Simulation summary

* Ni2AuZn in P4/mmm, tetragonal, external pressure of 2.5 GPa: hybrid DFT (HSE06) (remark: doubtful: the cell isn't fully relaxed) mean atomic volume 13.4 Å³ per atom
* Pb2AlNbO6 in Fm-3m, cubic, +2.4% strain applied along the [110] axis: DFT (r2SCAN) mean atomic volume 12.2 Å³ per atom
* MoRh in P4/mmm, tetragonal, -1.6% equibiaxial strain in (001): DFT-PBEsol mean atomic volume 14.0 Å³ per atom
* Ti2CrIr2CuGa2 in P-4m2, P-4m2 order with 100% unlike pairs: DFT (r2SCAN) mean atomic volume 14.0 Å³ per atom
* Li3CoC4 in Immm, orthorhombic: r2SCAN+rVV10 mean atomic volume 9.9 Å³ per atom
* ordered LuW0.5Mo0.5 in P4mm, tetragonal: BEEF-vdW mean atomic volume 21.8 Å³ per atom
* Pt6Ag2Zn in Fmmm, orthorhombic, +2.4% equibiaxial strain in (001): DFT (r2SCAN) mean atomic volume 15.6 Å³ per atom
* YPb2TaO6 in I4/m, tetragonal, external pressure of 6 GPa: hybrid DFT (HSE06) mean atomic volume 13.8 Å³ per atom
* TaGe2 in P6222: optB86b-vdW mean atomic volume 16.4 Å³ per atom [experimental value: volume 15.79 Å³/atom (diffraction)]
* TiCu3 in Fm-3m, cubic: DFT-PBEsol mean atomic volume 12.5 Å³ per atom
* Zn2OS in I-42d, tetragonal: DFT-PBEsol mean atomic volume 15.1 Å³ per atom
* RbGeO in I4/mmm, tetragonal, external pressure of 1 GPa: DFT (r2SCAN) mean atomic volume 25.4 Å³ per atom